First-principles data

1. CrB-type YSi, compare: elements: LDA DFT-LDA atomic volume 20.58 Å³ per atom, E$_{f}$ (LDA) -0.939 eV/atom; vs measured: formation enthalpy = -135 kJ/mol (298 K)
2. Ir2Si (Pnma), compare: mixture: LDA DFT-LDA atomic volume 13.14 Å³ per atom, E$_{f}$ (LDA) -0.505 eV/atom
3. Ta$_{3}$C$_{2}$N (P6$_{3}$/mmc), compare: mixture: LDA DFT-LDA atomic volume 10.64 Å³ per atom, E$_{f}$ (LDA) -0.968 eV/atom
4. TiMoB$_{4}$ (P6/mmm), compare: mixture: LDA DFT-LDA atomic volume 8.28 Å³ per atom, E$_{f}$ (LDA) -0.760 eV/atom
5. double perovskite Ba2ScNbO6 (Fm-3m), compare: mixture: LDA DFT-LDA atomic volume 13.37 Å³ per atom, E$_{f}$ (LDA) -3.509 eV/atom
6. NiAs-type PtSb (P6$_{3}$/mmc), compare: mixture: LDA DFT-LDA atomic volume 20.20 Å³ per atom, E$_{f}$ (LDA) -0.414 eV/atom; vs measured: volume = 20.20 Å³/atom (diffraction), formation enthalpy = -105 kJ/mol (298.15 K, direct synthesis calorimetry)
7. ThPtGe (P6$_{3}$mc), compare: mixture: LDA DFT-LDA atomic volume 20.78 Å³ per atom, E$_{f}$ (LDA) -1.114 eV/atom
8. SrCuSb (P63/mmc), compare: mixture: LDA DFT-LDA atomic volume 24.24 Å³ per atom, E$_{f}$ (LDA) -0.734 eV/atom
9. LaBiSb$_{4}$ (P2$_{1}$/m), compare: mixture: LDA DFT-LDA atomic volume 29.60 Å³ per atom, E$_{f}$ (LDA) -0.428 eV/atom
10. CsOH·2H$_{2}$O (P4mm), compare: structure: LDA DFT-LDA atomic volume 10.05 Å³ per atom, E$_{f}$ (LDA) -1.429 eV/atom; vs measured: CsH5O3 (Pca21): volume = 11.31 Å³/atom (diffraction)
11. Ra$_{2}$AcAgCu$_{2}$O$_{7}$ (Pmmm), compare: unasked: LDA DFT-LDA atomic volume 14.31 Å³ per atom, E$_{f}$ (LDA) -1.939 eV/atom, maximum local magnetic moment (LDA) 0.00 Bohr magnetons
12. LiPtAl$_{2}$ (Fm$\bar{3}$m), compare: elements: LDA DFT-LDA atomic volume 13.40 Å³ per atom, E$_{f}$ (LDA) -0.877 eV/atom; vs measured: volume = 13.44 Å³/atom (diffraction)
13. Ce$_{3}$Si$_{2}$B$_{12}$ (Cmmm), compare: elements: LDA DFT-LDA atomic volume 11.10 Å³ per atom, E$_{f}$ (LDA) -0.524 eV/atom, maximum local magnetic moment (LDA) 0.00 Bohr magnetons
14. LiO3 (Imm2), compare: mixture: LDA DFT-LDA atomic volume 8.64 Å³ per atom, E$_{f}$ (LDA) -0.937 eV/atom, maximum local magnetic moment (LDA) 0.09 Bohr magnetons; vs measured: volume = 9.78 Å³/atom (diffraction)
15. NaAlSnO4 (P-6), compare: mixture: LDA DFT-LDA atomic volume 10.27 Å³ per atom, E$_{f}$ (LDA) -2.454 eV/atom
16. inverse perovskite LiBaF$_{3}$, compare: mixture: LDA DFT-LDA atomic volume 11.75 Å³ per atom, E$_{f}$ (LDA) -3.773 eV/atom
17. KCN (R3m), compare: mixture: LDA DFT-LDA atomic volume 17.14 Å³ per atom, E$_{f}$ (LDA) -0.242 eV/atom; vs measured: KCN (Fm-3m): formation enthalpy = -113 kJ/mol (298 K)
18. YAuSn (P6$_{3}$mc), compare: structure: LDA DFT-LDA atomic volume 22.17 Å³ per atom, E$_{f}$ (LDA) -0.928 eV/atom; vs measured: volume = 22.87 Å³/atom (diffraction)
19. Ti2Ta3Si3 (P63/mcm), compare: mixture: LDA DFT-LDA atomic volume 14.80 Å³ per atom, E$_{f}$ (LDA) -0.695 eV/atom, maximum local magnetic moment (LDA) 0.00 Bohr magnetons
20. NbNi$_{5}$Te$_{2}$ (I4/mmm), compare: mixture: LDA DFT-LDA atomic volume 15.36 Å³ per atom, E$_{f}$ (LDA) -0.272 eV/atom
21. Ca$_{2}$(OH)$_{4}$·3H$_{2}$O (C2), compare: mixture: LDA DFT-LDA atomic volume 8.19 Å³ per atom, E$_{f}$ (LDA) -1.750 eV/atom
22. Cs$_{2}$Si$_{2}$S$_{5}$ (I$\bar{4}$2m), compare: structure: LDA DFT-LDA atomic volume 28.45 Å³ per atom, E$_{f}$ (LDA) -1.052 eV/atom
23. YNi$_{4}$Cd (F$\bar{4}$3m), compare: elements: LDA DFT-LDA atomic volume 13.35 Å³ per atom, E$_{f}$ (LDA) -0.395 eV/atom, maximum local magnetic moment (LDA) 0.00 Bohr magnetons
24. TaReGe (Ima2), compare: mixture: LDA DFT-LDA atomic volume 15.11 Å³ per atom, E$_{f}$ (LDA) -0.226 eV/atom
25. solid hydrogen peroxide (H$_{2}$O$_{2}$), compare: mixture: LDA DFT-LDA atomic volume 6.64 Å³ per atom, E$_{f}$ (LDA) -0.822 eV/atom; vs measured: volume = 8.24 Å³/atom (diffraction)
26. LaMgAl (Imma), compare: mixture: LDA DFT-LDA atomic volume 23.28 Å³ per atom, E$_{f}$ (LDA) -0.303 eV/atom
27. NaYS$_{2}$ (R$\bar{3}$m), compare: mixture: LDA DFT-LDA atomic volume 21.23 Å³ per atom, E$_{f}$ (LDA) -1.941 eV/atom; vs measured: volume = 22.49 Å³/atom (302 K, diffraction)
28. YZr$_{3}$Si$_{4}$ (Pmma), compare: mixture: LDA DFT-LDA atomic volume 17.74 Å³ per atom, E$_{f}$ (LDA) -0.970 eV/atom
29. TiNiSi (P$\bar{6}$2m), compare: structure: LDA DFT-LDA atomic volume 12.44 Å³ per atom, E$_{f}$ (LDA) -0.883 eV/atom, maximum local magnetic moment (LDA) 0.00 Bohr magnetons; vs measured: TiNiSi (Pnma): volume = 13.19 Å³/atom (diffraction)